Computed values

| crystal | symmetry | system | measured | theory | remark | result |
|---|---|---|---|---|---|---|
| yttrium sulfide | R-3c, rhombohedral | - | - | SCAN | - | net spin moment 0.00 Bohr magnetons per atom |
| NaIn4GeSb3 | P-43m, cubic | - | - | r2SCAN+rVV10 | - | formation enthalpy -0.21 eV per atom |
| NiTi2Te5 | C2/m | - | - | r2SCAN+rVV10 | - | formation enthalpy -0.61 eV per atom |
| CoNi2Ge2 (cobalt nickel germanide) | P21/m, monoclinic | - | - | r²SCAN | - | average volume per atom 12.5 Å³ per atom |
| Sr5CaRu3H18 (strontium calcium ruthenium hydride) | I-4m2, tetragonal | - | - | r²SCAN | - | average volume per atom 11.8 Å³ per atom |
| Cr2Ga3Si (chromium gallium silicide) | P4mm, tetragonal | - | - | r²SCAN | - | formation enthalpy -0.08 eV per atom |
| Sr4CoN3 (strontium cobalt nitride) | P2/m, monoclinic | - | - | r²SCAN | - | formation enthalpy -0.65 eV per atom |
| CmCoAl | Imma, orthorhombic | - | - | r²SCAN | - | density ρ 10.36 g/cc; E_compound − E_competing phases 76 meV atom⁻¹; atomization energy per atom 4.32 eV per atom; Fermi-level density of states 0.41 per eV per atom |
| Cr8GaGe3C4 | P-6m2 | - | - | r²SCAN | - | net spin moment 0.09 Bohr magnetons per atom |
| Sr7P2O4 | I4/mmm | - | - | r²SCAN | - | average volume per atom 24.3 Å³ per atom |
| Gd2MgO4 | P63/mmc | - | - | r²SCAN | - | maximum local moment m_max 6.82 Bohr magnetons; μ0M 0.00 T; energy of the lowest non-ferromagnetic order relative to the ferromagnetic state -4 meV per magnetic atom |
| nickel monophosphide | Cmc21, orthorhombic | - | - | r²SCAN | - | net spin moment 0.00 Bohr magnetons per atom |
| Co2B6O9F3(NO3) | R3, rhombohedral | - | - | r2SCAN+U+rVV10 | the magnetic order is undecided | net spin moment 0.25 Bohr magnetons per atom |
| magnesium metagermanate | P-1, triclinic | ISPIN = 1 | MgGeO3 (ilmenite, R-3): density = 4.97 g/cm³ | r²SCAN | - | density ρ 3.83 g/cc; atomization energy per atom 4.97 eV per atom |
| rhenium diboride | P63/mmc, hexagonal | - | - | r²SCAN | - | formation enthalpy -0.42 eV per atom |
| MgAl2SiN4 | Pmn21 | - | - | r2SCAN, at 0 K, by one route | - | spontaneous polarization Ps 133.2 μC/cm² |
| BaIn2BiSb | P-3m1 | (01-13) surface | - | r2SCAN+rVV10 | - | surface energy per unit area 0.59 J/m2 |
| Ba3MoS6 | P1 | - | - | r²SCAN | - | density ρ 4.08 g/cc; E_compound − E_competing phases 60 meV atom⁻¹; atomization energy per atom 4.65 eV per atom |
| Au2RuTe3 (gold ruthenium telluride) | Cm, monoclinic | - | - | PET-MAD, harmonic, on a structure that the potential relaxed and DFT didn't | - | frequency of the softest zone-centre optic mode with a machine-learning interatomic potential (negative when imaginary) -1 cm-1; highest Γ-point phonon frequency without LO-TO splitting (machine-learning potential) 226 cm-1; phonon ω_min over cell-doubling q (ML potential, < 0 if imaginary) -3 cm-1; maximum phonon frequency (machine-learning potential) 226 cm-1 |
| V2MoO6 (vanadium molybdenum oxide) | P21/c, monoclinic | - | - | r2SCAN+U | - | maximum local moment m_max 1.03 Bohr magnetons; μ0M 0.50 T; energy of the lowest non-ferromagnetic order relative to the ferromagnetic state 11 meV per magnetic atom |
| Mg3Mn2N4 | I4/mmm | - | - | r²SCAN | - | maximum local moment m_max 3.02 Bohr magnetons; μ0M 0.00 T; spin polarization ratio at the Fermi energy (absolute value) 0.00 %; energy of the lowest non-ferromagnetic order relative to the ferromagnetic state -54 meV per magnetic atom |
| HfTi3O5 (hafnium titanium oxide) | P21/c, monoclinic | - | - | r2SCAN+U | - | density ρ 6.46 g/cc; E_compound − E_competing phases 79 meV atom⁻¹; Fermi-level density of states 0.07 per eV per atom |
| NaBaAlWO6 | P4/nmm, tetragonal | - | - | the RPA on the volume (on PBEsol's orbitals) | - | RPA equilibrium volume 11.64 Å³ per atom |
| Th2OsS (thorium osmium sulfide) | Cmcm, orthorhombic | - | - | r²SCAN | - | net spin moment 0.00 Bohr magnetons per atom |
| Hg2CdTe2S | Cmc21 | (100) surface | - | r2SCAN+rVV10 | - | surface energy per unit area 0.23 J/m2 |
| CaCo3C (calcium cobalt carbide) | Pm-3m, cubic | double counting: fixed, bands: pbesol, kelvin: 600 | - | PBEsol+DMFT at 600 K with a fixed double counting | - | minimum of the magnetic-ion character at the VBM and at the CBM (DMFT, 0 if gapless or if the gap is set by a wide band) 0.00 % |
| indium | Fddd, orthorhombic | ISPIN = 1 | In (I4/mmm): band gap = 0 eV (a metal, no gap) | r²SCAN | - | calculated band-gap energy 0.00 eV |
| BaMo4Sb12 (barium molybdenum antimonide) | Im-3, cubic | - | - | r²SCAN | - | modulus of rigidity 39 GPa; E 100 GPa |
| CaCoCrVSe6 | P1, triclinic | - | - | r²SCAN | - | average volume per atom 21.2 Å³ per atom |
| Li3NiPd12B2 | Cm | - | - | r²SCAN | - | average volume per atom 14.0 Å³ per atom |
| Fe20Be20AlSi19 (iron beryllium aluminum silicide) | P4, tetragonal | - | - | r²SCAN | - | average volume per atom 9.6 Å³ per atom |
| Sr3SnOSe4 | Pmc21 | - | - | PET-MAD, harmonic, on a structure that the potential relaxed and DFT didn't | - | frequency of the softest zone-centre optic mode with a machine-learning interatomic potential (negative when imaginary) 36 cm-1; highest Γ-point phonon frequency without LO-TO splitting (machine-learning potential) 646 cm-1; phonon ω_min over cell-doubling q (ML potential, < 0 if imaginary) 26 cm-1; imaginary soft-mode frequency from an ML potential (most negative value, 0 if none) 0 cm-1; maximum phonon frequency (machine-learning potential) 647 cm-1; mean phonon frequency ⟨ω⟩ (MLIP) 153 cm-1 |